Computed values

With r²SCAN+rVV10, we obtain for LiMgPdSn-type CoCrFeGe (+1.6% biaxial strain in the (001) plane, other dimensions held) a net spin moment of 0.75 Bohr magnetons per atom. In the lab, unstrained CoCrFeGe (F-43m) shows a saturation moment per atom of 0.75 μB (polycrystal, 5 K, M(H) in a PPMS).

With v2-sregTM, we obtain for hexagonal Co7Ti in No. 187 (+1.5% biaxial strain in the (0001) plane, other dimensions held) (remark: doubtful) a net spin moment of 1.11 Bohr magnetons per atom.

With PBEsol, we obtain for ErPS4 in I41/amd a net spin moment of 0.49 Bohr magnetons per atom.

With MS-PBEl, we obtain for cubic Fe7RhSi4V4 in No. 215 (on the lattice of Mn4Fe7RhSi4) a net spin moment of 0.28 Bohr magnetons per atom.

Calculations on tetragonal Mn3Ni2 in No. 123 with r²SCAN (remark: doubtful: it relaxed to a cell whose proportions differ from the given one's by over 8%) yield a net spin moment of 2.16 Bohr magnetons per atom.

Calculations on monoclinic CoFe2Mn3 in No. 10 (on the lattice of Fe2CoPt3) with LDA (remark: doubtful) yield a net spin moment of 0.15 Bohr magnetons per atom.

With r²SCAN+D3(BJ), we obtain for monoclinic C16H24Br4CuN2 in No. 5 a net spin moment of 0.02 Bohr magnetons per atom.

Calculations on tetragonal Mn4SSe2Te in No. 121 with PBEsol (remark: not the ground state) yield a net spin moment of 2.41 Bohr magnetons per atom.